According to PET-MAD-S 1.6 (machine-learned potential), monoclinic ordered Hf0.5Zr0.5 (space group Cm) has a modulus of rigidity (Hill average) of 41.63 GPa and a Hill Young's modulus EH of 107.4 GPa.
At the MACE-MPA-0 (machine-learned potential) level, cubic SrMgTi2O6 (space group Fm-3m) shows a modulus of rigidity (Hill average) of 95.84 GPa, a Hill Young's modulus EH of 244.3 GPa, a stiffness matrix element C11 of 324.5 GPa, a stiffness matrix element C12 of 108.8 GPa, a stiffness matrix element C44 of 88.56 GPa and a polycrystalline Poisson's ratio ν (Hill average) of 0.275.
According to SevenNet-0 (machine-learned potential), MgTiO3 (space group C2/m) has a modulus of rigidity (Hill average) of 49.34 GPa, a Hill Young's modulus EH of 128.8 GPa, a polycrystalline Poisson's ratio ν (Hill average) of 0.306, a vL (polycrystal) of 7.261 km/s, an aggregate shear-wave velocity VS of 3.842 km/s and a Debye temperature from elastic constants of 559.4 K. When MgTiO3 (R-3) is measured, the Debye temperature is 687 K (from elastic constants, from the density and sound velocities measured by Liebermann). When MgTiO3 (ilmenite structure, R-3) is measured, the longitudinal speed of sound is 8.38 km/s (polycrystal) and the transverse speed of sound is 4.49 km/s (polycrystal).
At the PBE level, tetragonal ordered Cd0.8Hg0.2S (space group I-4) shows a modulus of rigidity (Hill average) of 16.35 GPa, a Hill Young's modulus EH of 44.49 GPa, a stiffness matrix element C11 of 70.83 GPa, a stiffness matrix element C12 of 41.76 GPa and a stiffness matrix element C13 of 46.88 GPa.